DFT results

| Compound | Symmetry | System | measured | Theory | Remark | Result |
|---|---|---|---|---|---|---|
| In4TeSe2S | P3m1, trigonal | - | - | PBE+D3(BJ) | - | elastic stiffness coefficient c33 36.62 GPa; elastic stiffness coefficient c44 9.06 GPa; polycrystalline Poisson's ratio ν (Hill average) 0.274 |
| Mo2SSe3 | P-3m1, trigonal | (0001) biaxial strain, ε = +1.5% | - | PBE+D3(BJ) | - | volume per atom 19.6 Å3/atom |
| InGaAl2N4 | P-6m2 | at 6 GPa | - | LDA | - | computed lowest direct bandgap 1.988 eV |
| WMo3Se2Te6 | P-6m2, hexagonal | - | - | rev-vdW-DF2 | - | volume per atom 24.1 Å3/atom |
| AgCu7O4 | P2/m, monoclinic | +1.5% biaxial strain parallel to (010), zero out-of-plane strain | - | PBEsol | - | strain energy 3.864 meV per atom; average in-plane normal stress (+ tensile, − compressive) 3.290 GPa |
| YGaN2 | P-4m2 | +0.75% uniaxial strain along [001] | - | HSE06@PBE | - | computed bandgap 1.51 eV |
| Pb2ZrSnO6 | P4/mmm, tetragonal | - | - | PBEsol | - | lowest Γ-point phonon frequency excluding acoustic modes (imaginary reported as negative) -119.7 cm-1 |
| PbTaCSn | P3m1, trigonal | - | - | rev-vdW-DF2 | - | ΔEf 0.57 eV/atom |
| tetragonal perovskite barium titanate | - | +1% biaxial strain parallel to (001), zero out-of-plane strain | unstrained BaTiO3 (perovskite, P4mm): band gap 3.3 eV (approximate) | r²SCAN | - | computed bandgap 2.31 eV |
| Ta4WVC6 | P3m1, trigonal | -3.6% biaxial strain parallel to (0001), zero out-of-plane strain | - | PET-MAD-S 1.6 (machine-learned potential) | - | strain energy 57.99 meV per atom; average in-plane normal stress (+ tensile, − compressive) -26.95 GPa |
| Ag2AuSn | Pmm2, orthorhombic | - | - | RPBE | - | electronic DOS in a window of about ±0.2 eV centered on the Fermi energy 0.279 states/eV per atom |
| InSc2Al3N6 | Amm2, orthorhombic | - | - | PBE | doubtful: it includes the strain energy of another functional's geometry | ΔEf -1.04 eV/atom |
| BaMnSb2 | I4/mmm, tetragonal | -0.75% axial strain in the [001] direction | unstrained BaMnSb2 (I4/mmm): volume 31.22 Å³/atom (diffraction) | MACE-MPA-0 (machine-learned potential) | - | volume per atom 30.7 Å3/atom |
| rock-salt sodium iodide | - | - | band gap 5.9 eV (rock salt, mostly low-temperature values) | HSE06@PBE | - | computed bandgap 4.58 eV |
| Ga3N2P | P3m1, trigonal | - | - | MS2 | - | computed bandgap 0.00 eV |
| thiospinel Sc2MnS4 | - | +1.6% strain along the [001] axis, no transverse cell relaxation | unstrained Sc2MnS4 (cubic spinel, Fd-3m): ordered moment 5.27 μB (single crystal, for Mn, 1.38 K, single-crystal neutron diffraction refinement) | PBE | - | max. atomic spin moment ms 4.097 μ_B; strain energy 1.569 meV per atom; uniaxial tensile stress (negative in compression) 1.534 GPa |